Calculated properties

Task: estimate the GFN1-xTB (tight binding) result for h-boron nitride (under uniaxial strain of +1% in the [11-20] direction, other dimensions fixed).
Answer: strain energy E_s 2.374 meV atom⁻¹ and uniaxial stress (tension positive) 8.088 GPa

Task: estimate the PET-MAD-S 1.6 (machine-learned potential) result for the titanium tin carbide TiSn3C4 in P3m1, No. 156 (remark: without LO-TO splitting).
Answer: ω_max(Γ) 710 cm-1

Q: What does HSE give for SrLaO4 in Cm (+0.75% biaxial strain in the (100) plane)?
A: The volume per atom is 16.7 Å³ per atom.

Task: estimate the GGA-PBEsol result for the rubidium indium phosphide Rb3InP2 in Ibam, No. 72.
Answer: polycrystalline transverse sound velocity 1.654 km s⁻¹ and θ_D from the mean sound velocity 169.7 K

Q: What does GGA-PBEsol give for the zirconium tantalum carbide ZrTa2C in Cmmm, No. 65 ((001)-plane biaxial strain: +2%, cell clamped out of plane)?
A: The density of states N(E) averaged over approximately E_F ± 0.2 eV is 0.540 states/eV per atom, the avg. Fermi velocity v_F is 3.434 10⁵ m/s, the strain energy E_s is 18.53 meV atom⁻¹ and the average of the two in-plane principal stresses (tension taken as positive) is 8.812 GPa.

Q: What does r²SCAN give for hafnium germanate (HfGeO4) in Cmmm, No. 65 (pressure: 5 GPa)?
A: The volume per atom is 10.7 Å³ per atom.
In the lab, HfGeO4 (I41/a) at ambient pressure shows a volume of 10.34 Å³/atom (diffraction).

Task: estimate the HSE result for ordered InSb0.75As0.25 in P3m1, No. 156.
Answer: calculated bandgap energy 0.00 eV

Task: estimate the GGA-PBEsol result for ZrTi5C6 in P4/mmm.
Answer: room-temperature resistivity 16.6 μΩ-cm

Task: estimate the HSE result for PbSeSn4Te4 in I4/mmm, No. 139.
Answer: ΔH_f -0.33 eV atom⁻¹

Task: estimate the PET-OMat-S (machine-learned potential) result for BaAlAu2Ga intermetallic in I-4m2, No. 119.
Answer: second-order elastic constant C44 26.38 GPa, ν_H 0.365, v_L (polycrystal) 2.930 km s⁻¹, polycrystalline transverse sound velocity 1.351 km s⁻¹ and θ_D from the mean sound velocity 157.7 K

Q: What does PET-OMAD-S (machine-learned potential) give for Zn2Pt5Cu intermetallic in I4/mmm, No. 139?
A: The ΔH_f is -0.34 eV atom⁻¹.

Task: estimate the PBEsol+D3 result for the cesium gold hydride Cs2AuH5 in I4mm, No. 107.
Answer: volume per atom 21.2 Å³ per atom

Q: What does HSE give for CoNiCuAl3 intermetallic in P3m1, No. 156 ((11-20) biaxial strain, ε = +1.6%)?
A: The calculated bandgap energy is 0.00 eV.

Q: What does PET-OMat-S (machine-learned potential) give for wolframite-type GaTaO4 in P2/c?
A: The Voigt–Reuss–Hill shear modulus is 82.49 GPa, the E_VRH is 216.7 GPa, the ν_H is 0.313, the v_L (polycrystal) is 6.192 km s⁻¹, the polycrystalline transverse sound velocity is 3.229 km s⁻¹ and the θ_D from the mean sound velocity is 483.5 K.

Task: estimate the rigid-ion Morse (force field) result for magnesium orthogermanate (Mg2GeO4) in Imma, No. 74 (pressure: 16 GPa).
Answer: volume per atom 9.7 Å³ per atom
Experimentally, Mg2GeO4 (Fd-3m) at ambient pressure has a volume of 10.01 Å³/atom (diffraction).

Task: estimate the WC result for the calcium iron oxide Ca3Fe2O5 in Immm, No. 71.
Answer: density of states N(E) averaged over approximately E_F ± 0.2 eV 0.465 states/eV per atom, spin polarization P close to the Fermi level -53.03 % and largest single-site spin moment (m_max) 2.728 μ_B